{"compound": "TiZrCa₂O₆", "space_group": "P4/mmm", "system": "at 6 GPa", "method": "DFT (PBE)", "atomic volume [Å^3/atom]": 13}
{"compound": "CuW", "space_group": "P4/mmm", "system": "biaxially strained by -1% in the (001) plane", "method": "PET-OMAD-S (machine-learned potential)", "atomic volume [Å^3/atom]": 14}
{"compound": "AuMn", "space_group": "Pm3̄m", "system": "uniaxially strained by +0.5% along [001]", "method": "PET-OMat-S (machine-learned potential)", "atomic volume [Å^3/atom]": 17}
{"compound": "Ni₂PtPdSi₄", "space_group": "Pm", "method": "DFT (PBEsol)", "atomic volume [Å^3/atom]": 13}
{"compound": "dicesium chromium tetrachloride", "space_group": "I4/mmm", "system": "biaxially strained by +2% in the (001) plane", "method": "DFT (PBEsol)", "atomic volume [Å^3/atom]": 31}
{"compound": "ordered WS₀.₇₅Se₁.₂₅", "space_group": "Cm", "system": "ordered Cm structure with 55% unlike-atom pairs", "method": "r2SCAN+D3(BJ)", "atomic volume [Å^3/atom]": 20}
{"compound": "Na5PF2", "space_group": "P4/mmm", "system": "at 3 GPa", "method": "r2SCAN+D3(BJ)", "atomic volume [Å^3/atom]": 17}
{"compound": "Hf₂Ge₂PI", "space_group": "P4mm", "method": "r2SCAN meta-GGA", "atomic volume [Å^3/atom]": 21}
{"compound": "NbLaBa₂O₆", "space_group": "Amm2", "system": "at 7.5 GPa", "method": "PET-OMAD-S (machine-learned potential)", "atomic volume [Å^3/atom]": 16, "experimental value": "NbLaBa2O6 (C2/m) at ambient pressure: volume 16.10 Å³/atom (diffraction)"}
{"compound": "carbon", "space_group": "R3̄m", "system": "biaxially strained by -2% in the (0001) plane", "method": "DFT-LDA", "atomic volume [Å^3/atom]": 8, "experimental value": "unstrained C (Fd-3m): volume 5.67 Å³/atom (303 K, diffraction)"}
{"compound": "lanthanum monoarsenide", "space_group": "P6₃/mmc", "system": "starting prototype: NiAs", "method": "SevenNet-0 (machine-learned potential)", "atomic volume [Å^3/atom]": 30, "experimental value": "LaAs (Fm-3m): volume 29.09 Å³/atom (diffraction)"}
{"compound": "Nb₄NaO₅F", "space_group": "P4/mmm", "system": "biaxially strained by +1% in the (001) plane", "method": "PET-OMAD-S (machine-learned potential)", "atomic volume [Å^3/atom]": 13}
{"compound": "3R-tantalum(IV) selenide", "space_group": "R3m", "method": "PBE+D3(BJ)", "atomic volume [Å^3/atom]": 21, "experimental value": "TaSe2 (P63/mmc): volume 21.67 Å³/atom (diffraction)"}
{"compound": "L10 ZnPt", "method": "PET-OMat-S (machine-learned potential)", "atomic volume [Å^3/atom]": 15, "experimental value": "volume 14.40 Å³/atom (diffraction)"}
{"compound": "Mg₄Cd₃O₇", "space_group": "Imm2", "system": "uniaxially strained by +1% along [010]", "method": "r2SCAN meta-GGA", "atomic volume [Å^3/atom]": 14}
{"compound": "In4PAs3", "space_group": "Amm2", "method": "DFT (PBEsol)", "atomic volume [Å^3/atom]": 27}